## GeGa4Te7 (P-3m1)
LDA results
volume: 25.7 Å³ per atom

## TaW2Mo2 (C2/m), -0.8% equibiaxial strain in (001)
EAM (force field) results
volume: 16.0 Å³ per atom

## GeTi3O8 (C2/m)
PBEsol results
volume: 10.1 Å³ per atom

## cubic CrN
SCAN results
remark: not the ground state; doubtful
volume: 9.2 Å³ per atom
measured: volume 8.92 Å³/atom (diffraction)

## Li2NbSbO6 (R3)
MACE-MPA-0 (machine-learned potential) results
volume: 11.8 Å³ per atom

## ordered Ta0.5Nb0.5N (Pm)
PBE results
volume: 10.9 Å³ per atom

## orthorhombic MgGeN2, +1% equibiaxial strain in (100)
LDA results
volume: 11.6 Å³ per atom

## K2PdC2 (P-3m1), -0.75% biaxial strain in the (10-10) plane
PET-OMAD-S (machine-learned potential) results
volume: 23.2 Å³ per atom